Compound  Symmetry  System  lab value  Theory  Remark  Result
InGaTe2  I222, orthorhombic  -  -  PET-MAD-S 1.6 (machine-learned potential)  -  formation energy -0.32 eV per atom
ZrVTi2Si4  Pmm2, orthorhombic  -  -  SevenNet-l3i5 (machine-learned potential)  doubtful: it relaxed to a cell whose proportions differ from the given one's by over 8%  V/N 15.5 Å3/atom
CdHg5Te6  C2, monoclinic  +2% biaxial strain in the (001) plane  -  PBE  -  longest Cd–neighbour distance in the first coordination sphere 3.005 angstrom; out-of-plane strain ε⊥ for the (001) orientation -0.838 %
ScGa2AlO6  R3  -  -  GW (G0W0 from PBE)  -  calculated VBM–CBM gap 5.51 eV
dhcp Pd  P63/mmc  -  Pd (Fm-3m): volume = 14.71 Å³/atom (diffraction)  SevenNet-l3i5 (machine-learned potential)  -  V/N 15.5 Å3/atom
Ba2ScVN4  P4mm, tetragonal  -  -  PET-OMAD-S (machine-learned potential)  -  V/N 15.9 Å3/atom
Pb2HgZnS4  Cm  -  -  r2SCAN+rVV10  -  calculated VBM–CBM gap 0.90 eV
Sm2Co2Ge  Fdd2, orthorhombic  -  -  PBE  -  V/N 19.1 Å3/atom
CsCl-type RuAl  -  -2.4% biaxial strain in the (001) plane  unstrained RuAl (Pm-3m): band gap = 0 eV (metallic, no gap)  PBEsol  -  calculated VBM–CBM gap 0.00 eV
Al5P3As2  R3m, rhombohedral  -  -  PBEsol  -  harmonic mean of the directional hole effective masses 0.300 m0
GdHgAl  P63/mmc, hexagonal  -  -  PBE  doubtful  DOS within ~0.2 eV of EF 0.622 states/eV per atom; spin polarisation in the vicinity of the Fermi level -18.74 %
Ba2TiSnO6  Amm2  +1.6% uniaxial strain along [100]  -  PBEsol  without LO-TO splitting  maximum zone-center phonon frequency (no LO-TO splitting) 674 cm^-1